Formula & Symmetry & Case & Method & Remark & Result & expt. \\
\hline
Mg2Cr2O7 & C2/m & spins up-up-down & GGA-PBEsol & - & average nearest-neighbor distance 1.769 angstrom & - \\
Rb6H4ClF & #12 & - & PET-MAD-S 1.6 (machine-learned potential) & - & compression modulus 14 GPa & - \\
SnHf2O & #43 & at 4 GPa & MS-PBEl & - & average volume per atom 17.5 A^3/atom & - \\
Cu3Mg3Sb4 & #215 & - & r²SCAN & - & enthalpy of formation -0.06 eV/atom & - \\
Heusler Co2FeGe & - & - & SevenNet-0 (machine-learned potential) & - & enthalpy of formation -0.21 eV/atom & formation enthalpy -46 kJ/mol (give or take 0.022, at 298 K, by direct synthesis calorimetry) \\
K2BaMnV2O8 & P-3m1 & - & PBEsol+SOC & - & magnetic moment per atom 0.36 μB per atom & - \\
Li4HF3 & #221 & - & GGA-PBEsol & - & average volume per atom 8.1 A^3/atom & - \\
NiAu6V & #123 & - & GGA-PBEsol & - & average volume per atom 16.2 A^3/atom & - \\
FePtPd2 & P3m1 & spins up-up-down-down & MS-B86bl & - & density of states within about 0.4 eV of the Fermi energy 0.964 states/eV per atom; maximum local spin moment 3.134 μ_B; energy relative to the FM-initialized state 166.8 meV per Fe atom & - \\
InAuGeSe2S2 & #5 & - & HSE & - & m_e* 0.17 mₑ & - \\
RhSrO6I & #149 & - & r²SCAN & doubtful: two programs disagree under PBEsol & enthalpy of formation -1.39 eV/atom & - \\
LiO2F & #138 & - & rev-vdW-DF2 & - & lowest optical phonon frequency at Γ (imaginary shown as negative) -30.50 cm⁻¹ & - \\
ZnTe & #181 & at 2 GPa & r²SCAN & - & m_e* 0.24 mₑ & ZnTe (F-43m) at ambient pressure: electron mass 0.124 m_e (conduction band edge) \\
C4H8N3O4P & #1 & - & r2SCAN+D3(BJ) & - & average volume per atom 9.3 A^3/atom & volume 9.61 Å³/atom (293 K, diffraction) \\
Ir3HfY2 & #123 & - & HSE & - & density of states within about 0.2 eV of the Fermi energy 0.276 states/eV per atom & - \\
Tl2LiMnH6 & P-3m1 & at 2 GPa & GGA-PBEsol & - & density of states within about 0.2 eV of the Fermi energy 0.296 states/eV per atom; spin polarization around the Fermi energy -98.38 %; maximum local spin moment 1.992 μ_B; magneto-crystalline anisotropy energy per atom (positive values indicate an easy axis) -0.011 meV/atom; magnetocrystalline anisotropy constant K (K > 0 for an easy axis) -0.167 MJ/m³; orbital magnetic moment of the most magnetic element -0.004 μ_B & - \\